DFT results

Compound; Space group; Method; Calculated VBM–CBM gap [eV]; measured
RbTlTi2O5; Cm; hybrid DFT (HSE06); 4.08; -
Ga3AsS3; Pmn21; hybrid DFT (HSE06); 2.00; -
NaAgMgZnGa2S6; C2; hybrid DFT (HSE06); 2.80; -
RbSr2Y2Ge2O8(AsO4); I41/acd; hybrid DFT (HSE06); 4.92; -
AgTi3Se6; P-31m; HSEsol; 0.00; -
Tl2SnAs2O6; P-3m1; G0W0 with spin-orbit coupling; 4.01; -
TlSrBr2Cl; Cmcm; hybrid DFT (HSE06); 4.57; -
Hf3W5Se10Cl6F6; Amm2; r2SCAN+rVV10; 0.64; -
Lu2Ge2Se5; P-3m1; hybrid DFT (HSE06); 1.17; -
Li2ZnSnSe2S2; P21; hybrid DFT (HSE06); 2.86; -
Y3ScO6; R-3; hybrid DFT (HSE06); 6.23; -
WMoAs4Te4; Pmma; DD-r2SCANH with spin-orbit coupling; 1.01; -
Ba6SrPdSn8O24; Pmm2; r2SCANh; 2.21; -
TlSe-type InTe; -; DFT (r2SCAN); 0.19; band gap 0.4 eV (tetragonal TlSe-type, 77 K, scanning tunnelling spectroscopy)
Rb3MnRh2Sn4O14; P-1; DFT (r2SCAN); 1.52; -
CeMgSc4Nb6O24; P-1; hybrid DFT (HSE06); 3.71; -
Ce2Be17; R-3m; DFT (r2SCAN); 0.00; -
Co3Rh3Al2; P4/mmm; DFT (r2SCAN); 0.00; -
Ge; P43212; hybrid DFT (HSE06); 0.94; -
Pb8Zr7TcO24; R3; DFT (r2SCAN); 2.05; -
La4C9; R3c; DFT (r2SCAN); 0.76; -
BaSi4O9; P321; hybrid DFT (HSE06); 6.45; -
Mg2ZnBeTe4; I-4; hybrid DFT (HSE06); 3.11; -
BiHf23O48; Cm; DFT (r2SCAN); 1.67; -